First-principles data

Task: estimate the DFT (r2SCAN) result for neutral Ti on the Sb site in Ti2TaSb (P4_2/mmc, No. 131) (supercell size: 32 atoms).
Answer: mean radial displacement of the defect's first coordination shell (positive outward) -0.063 Å and largest host-atom relaxation distance 0.078 Å

Q: What does hybrid DFT (HSE06) give for a (010)-oriented surface of V3W2Mo3 (Immm, No. 71) (4.4 Å thick) (remark: doubtful: it includes the strain energy of another functional's geometry)?
A: The γ_surf is 3.25 J/m2.

Task: estimate the HISS+SOC result for In4Ga2SbP5 (C2, No. 5) (remark: doubtful: it includes the strain energy of another functional's geometry).
Answer: formation energy referenced to the P-4m2 phases of In2GaP3 and In2GaSb3 34.72 meV per atom

Task: estimate the mBJ result for MgAl2S2Se2 (P1, No. 1).
Answer: calculated electronic band gap 4.09 eV

Task: estimate the DFT (r2SCAN) result for a (101)-oriented surface of Ti3Ru2 (P4/mmm, No. 123) (11.9 Å thick).
Answer: average nearest-neighbor distance ⟨d_NN⟩ 2.575 Å, extent of the slab's atomic coordinates along the surface normal 11.23 Å and minimum nearest-neighbour distance 2.375 Å

Q: What does r2SCAN50 give for an In-on-Sn substitution (site 1 of 3) in HfSn3O8 (Cm, No. 8) (substitution level 1/9) (remark: doubtful: the cell isn't fully relaxed)?
A: The calculated widest band gap in the vicinity of the Fermi level is 6.349 eV, the calculated highest occupied to lowest unoccupied eigenvalue gap is 6.349 eV, the total spin magnetic moment of the cell is 1 Bohr magnetons and the largest local spin magnetic moment μ_spin is 0.873 Bohr magnetons.

Q: What does HSE12s give for a (11-20)-oriented surface of KCdBiCl6 (P312, No. 149) (6.9 Å thick) (remark: doubtful: it includes the strain energy of another functional's geometry)?
A: The γ_surf is 0.15 J/m2.

Task: estimate the OFR2 result for RuPt (R-3m).
Answer: electronic DOS in a window of about ±0.4 eV centered on the Fermi energy 1.325 states/eV per atom

Q: What does DFT (LDA) give for a Ga-on-Cd substitution (site 1 of 2) in MgCd3Te4 (Pmm2, No. 25) (substitution level 1/12) (remark: doubtful: it includes the strain energy of another functional's geometry)?
A: The substitution energy E_sub is 0.52 eV.

Task: estimate the DFT (PBEsol) result for a Se-on-S substitution (site 2 of 3) in Cr5S8 (C2/m, No. 12) (substitution level 1/16) (remark: not the ground state).
Answer: electronic DOS in a window of about ±0.4 eV centered on the Fermi energy 0.462 states/eV per atom, spin polarisation of the electronic states near the Fermi level 50.45 %, total spin magnetic moment of the cell 25.95 Bohr magnetons and largest local spin magnetic moment μ_spin 2.697 Bohr magnetons

Q: What does r2SCAN+D3(BJ)-ATM give for roterbärite (CuPdBiSe3)?
A: The cell volume per atom is 22.6 A^3/atom.
Experimentally, CuPdBiSe3 (P212121) has a volume of 22.66 Å³/atom (diffraction).

Task: estimate the hybrid DFT (HSE06) result for a neutral vacancy on the Se sublattice (site 2 of 3) in HgZn5S3Se3 (Pmm2, No. 25) (relative to the pure elements, supercell of 24 atoms) (remark: doubtful: it includes the strain energy of another functional's geometry).
Answer: E_form 3.38 eV

Q: What does HSE12s give for TiIrCoSi (F-43m, No. 216) (remark: not the ground state)?
A: The largest local spin magnetic moment μ_spin is 1.869 Bohr magnetons.

Task: estimate the MACE-MPA-0 (machine-learned potential) result for a (11-20)-oriented surface of Mg4Pt2GaSi (P-6m2, No. 187) (10.8 Å thick).
Answer: γ_surf 0.95 J/m2

Q: What does PBEsol+D3(BJ) give for Ca4MgIn3 (R-3m, No. 166)?
A: The calculated electronic band gap is 0.00 eV.

Task: estimate the HSEsol result for a (100)-oriented surface of Ca2Pb (Pnma, No. 62) (18.4 Å thick).
Answer: conduction band minimum below the vacuum level 2.33 eV